Simulation summary

Formula; Space group; Theory; Cell volume per atom [Å³ per atom]; measured
Cu3 O4 Pd1; Cmmm, No. 65; r2SCAN+U; 11.2; -
Au1 In1 Ti1; F-43m, No. 216; r2SCAN; 20.7; -
Ag2 Al3 Be4 Na1 O10; R-3m, No. 166; r2SCAN; 9.0; -
La4 O15 Pb1 Ti4; P-3c1, No. 165; PBEsol; 12.1; -
Eu1 S6 Ta2 W1; Amm2, No. 38; r2SCAN; 20.9; -
CsCdBr3; P63/mmc; r2SCAN+rVV10; 33.6; CsCdBr3 (P63mc): volume 34.87 Å³/atom (293 K, diffraction)
Cd1 Mg15 Te32; R-3, No. 148; HSEsol; 28.7; -
β-TaON; P21/c; r2SCAN; 10.7; volume 10.76 Å³/atom (diffraction)
Hf2 S4 Zn1; P-4m2, No. 115; r2SCAN; 20.1; -
Sc1 Ti3 Zn4; Im-3m, No. 229; PBEsol; 15.6; -
Mo3 Se8 W1; P-6m2, No. 187; r2SCAN+rVV10; 20.6; -
Cu2 O4 W1; I41/amd, No. 141; r2SCAN; 15.0; Cu2 O4 W1 (P1): volume 12.58 Å³/atom (diffraction)